Computed values

When monoclinic Hf1 Li2 Na2 O4 [No. 12] is calculated with GGA-PBEsol (remark: without LO-TO splitting), the highest optical phonon frequency at Γ is 628 cm-1.
We ran GGA-PBEsol on Fr6Se2IBr [P-6m2] (+2% biaxial strain in the (0001) plane, other dimensions held) (remark: without LO-TO splitting) and found that its highest optical phonon frequency at Γ is 137 cm-1.
When rhombohedral Al2 P2 Sr1 [No. 166] (at the lattice parameters of SrIn2P2) is calculated with HSE (remark: without LO-TO splitting), the highest optical phonon frequency at Γ is 394 cm-1.
When monoclinic C1 N2 V1 W2 [No. 5] (at 10 gigapascals) is calculated with r²SCAN (remark: without LO-TO splitting), the highest optical phonon frequency at Γ is 752 cm-1.
We ran BEEF-vdW on orthorhombic Au3 Ru1 [No. 65] (at the lattice parameters of RuRh3) (remark: without LO-TO splitting) and found that its highest optical phonon frequency at Γ is 273 cm-1.
We ran GGA-PBEsol on Ru4NiRh3P4 [P-43m] (remark: without LO-TO splitting) and found that its highest optical phonon frequency at Γ is 392 cm-1.
We ran MACE-MPA-0+D3(BJ) (machine-learned potential) on α-Bi2SeO5 [Aem2] (remark: without LO-TO splitting) and found that its highest optical phonon frequency at Γ is 775 cm-1.
We ran LDA on tetragonal Mg5 S3 Se2 [No. 119] (remark: without LO-TO splitting) and found that its highest optical phonon frequency at Γ is 394 cm-1.
When Ta2AlC MAX phase [P63/mmc] (+1.2% biaxial strain in the (10-10) plane) is calculated with HSE (remark: without LO-TO splitting), the highest optical phonon frequency at Γ is 697 cm-1.
When tetragonal Ge1 Pb2 Sn1 [No. 115] is calculated with PET-OMAD-S (machine-learned potential) (remark: without LO-TO splitting), the highest optical phonon frequency at Γ is 174 cm-1.
When Pb5HgSe3Te3 [P3m1] is calculated with GFN1-xTB (tight binding) (remark: without LO-TO splitting), the highest optical phonon frequency at Γ is 191 cm-1.
When monoclinic Hf1 S3 Se1 Zr1 [No. 6] (+2% uniaxial deformation along [001], cell otherwise fixed) is calculated with PET-OMat-S+D3(BJ) (machine-learned potential) (remark: without LO-TO splitting), the highest optical phonon frequency at Γ is 314 cm-1.
Experiment gives unstrained Sb2Te3 (rhombohedral, R-3m) a highest zone-centre phonon of 165 cm⁻¹ (Raman spectroscopy). We ran MACE-MPA-0+D3(BJ) (machine-learned potential) on rhombohedral diantimony tritelluride (applied [11-20]–[0001] shear of +3.6%) (remark: without LO-TO splitting) and found that its highest optical phonon frequency at Γ is 173 cm-1.
When monoclinic Be2 Cd1 Se2 Te4 Zn3 [No. 5] (+2% [100] uniaxial strain) is calculated with r²SCAN (remark: without LO-TO splitting), the highest optical phonon frequency at Γ is 453 cm-1.
When WPt3In2 [P4/mmm] (on the lattice of WNi3In2) is calculated with r²SCAN (remark: without LO-TO splitting), the highest optical phonon frequency at Γ is 237 cm-1.
We ran GGA-PBEsol on rhombohedral Cu1 Pd2 Sn4 [No. 166] (applied [0001]–[1-100] shear of +5.4%) (remark: without LO-TO splitting) and found that its highest optical phonon frequency at Γ is 222 cm-1.